According to r2SCAN, the (01-15) ErMg3Ni8 surface (R3m) (no spin) has an E_surf of 1.89 J/m². At the the RPA on a reaction (on r2SCAN's orbitals) level, B19 MoRh shows an energy released on reaction with solid S (RPA) of 1.39 eV per S atom. According to r2SCAN+rVV10, chalcopyrite BeSnAs2 (I-42d) has a B0 of 70 GPa. According to HSE06, monoclinic indium niobate has a calculated E_gap of 4.81 eV. At the r2SCAN+rVV10 level, Sr2P4O12·6H2O (P-1) shows a theoretical density of 2.70 g/cc, a decomposition energy (negative if stable) of 21 meV/atom and a cohesive energy (E_coh) of 4.63 eV per atom. According to r2SCAN, calcium telluride (Pm-3m) has a mean atomic volume of 30.1 Å³/atom. In the lab, CaTe (Fm-3m) shows a volume of 31.93 Å³/atom (diffraction). According to r2SCAN, the (111) Fe2CoAl2B2 surface (Cmmm) has an E_surf of 2.09 J/m². According to r2SCAN, Sc3P2 (Pnma) has a theoretical density of 3.46 g/cc, a decomposition energy (negative if stable) of -24 meV/atom, a cohesive energy (E_coh) of 5.20 eV per atom and a N(EF) of 0.51 per eV per atom.